r2SCAN meta-GGA gives tetragonal CoTaO4 (I41md, no. 109) a static permittivity of 25.1. r2SCAN meta-GGA predicts that hexagonal Rh6CdAs4 (P-6m2, no. 187) has an energy of formation of -0.48 eV per atom. DFT (PBEsol) predicts that triclinic Li3Sc(BO3)2 (P-1, no. 2) has an electronic permittivity of 3.23, a lowest optical vibration at Γ of 71 cm⁻¹ and a highest vibration at Γ, with the longitudinal shift of 1381 cm⁻¹. r2SCAN meta-GGA predicts that monoclinic Nb9O21(PO4) (C2, no. 5) has a volume of 13.4 Å³ per atom. In experiments on Nb9O21(PO4) (I-4), the volume is 13.31 Å³/atom (diffraction). DFT (PBEsol) gives triclinic Ca8Si19O40F12 (P1, no. 1) a volume of 13.9 Å³ per atom. r2SCAN+rVV10 predicts that trigonal TlYSnCl6 (P3, no. 143) has a density of 4.69 g/cm³ and a cohesive energy of 3.88 eV/atom. r2SCAN meta-GGA predicts that orthorhombic NaSrNiGa (Cmcm, no. 63) has a net moment of 0.00 μB per atom. anisotropic Eliashberg theory in PBEsol gives cubic AcOsN3 (Pm-3m, no. 221) a superconducting temperature by anisotropic Eliashberg theory of 3.7 K.